C2H2N4O12 (P21/c): calculated and measured properties

### Volume
| source | value | notes |
|---|---|---|
| expt. | 11.43 Å³/atom | 173 K, diffraction |
| PET-OMat-S+D3(BJ) (machine-learned potential) | 12.04 Å³/atom | calculated |
| rVV10 | 11.26 Å³/atom | calculated |
| r2SCAN+rVV10 | 10.84 Å³/atom | calculated |
| r2SCAN+D3(BJ) | 11.23 Å³/atom | calculated |